DFT results

N12 predicts that N substituting for O (site 1 of 4) in MgW$_2$O$_6$ [Pmn2$_1$, No. 31] (1-in-24 replacement) has a mean density of states in a window of roughly ±0.4 eV centred on E$_F$ of 0.331 states/eV per atom.

r2SCAN predicts that Ti$_2$NAs(11-20) [R3m, No. 160] (6.3 Å thick film) has a surface energy γ of 1.84 J m-2.

PBEsol predicts that ScVO$_3$(11-20) [R-3, No. 148] (10.3 Å thick film) has a mean density of states in a window of roughly ±0.2 eV centred on E$_F$ of 0.491 states/eV per atom, a spin polarization near the Fermi level of 99.54 % and a maximum site-projected spin moment of 1.683 Bohr magnetons.

r2SCAN predicts that Bi substituting for Sn in In$_2$SnTe [I-42d, No. 122] (1-in-8 replacement) (remark: doubtful) has an energy of substitution of 0.07 eV.

optB88-vdW predicts that ilmenite-type LiNbO$_3$ [R-3, No. 148] has an average volume per atom of 11.3 Å^3/atom. Experiment gives it a volume of 11.26 Å³/atom (diffraction).

PBEsol predicts that PtCo$_3$Al$_4$ [Im-3m, No. 229] has a mean density of states in a window of roughly ±0.4 eV centred on E$_F$ of 0.487 states/eV per atom, a spin polarization near the Fermi level of 21.65 % and a maximum site-projected spin moment of 0.447 Bohr magnetons.

BLYP gives Mo substituting for Al in chalcopyrite AgAlS$_2$ [I-42d, No. 122] (1-in-10 replacement) a total magnetic moment per cell of 0.999 Bohr magnetons and a maximum site-projected spin moment of 0.691 Bohr magnetons.

HSE06 gives the (001) surface of YPt4Ge [Pmma] (13.7 Å film) a mean density of states in a window of roughly ±0.2 eV centred on E$_F$ of 0.290 states/eV per atom.

GAM gives Cu substituting for Pd (site 1 of 4) in CrPd$_9$Ag$_2$ [P4/mmm, No. 123] (1-in-18 replacement) (remark: not the ground state) a mean density of states in a window of roughly ±0.4 eV centred on E$_F$ of 1.030 states/eV per atom, a spin polarization near the Fermi level of 25.18 %, a total magnetic moment per cell of 6.637 Bohr magnetons and a maximum site-projected spin moment of 3.178 Bohr magnetons.

HSE06 gives a (010) film of FrLi2As (about 14 Å thick (on the ordered crystal's own axes)) an ionisation energy of 2.98 eV.

EAM (force field) gives Pd$_5$PtPb$_{14}$ [I4mm, No. 107] a maximum phonon frequency at Γ (simulation cell) of 124.7 cm⁻¹.

HSEsol gives PtPd$_4$Cu$_3$ [Pmma, No. 51] a mean density of states in a window of roughly ±0.4 eV centred on E$_F$ of 0.459 states/eV per atom.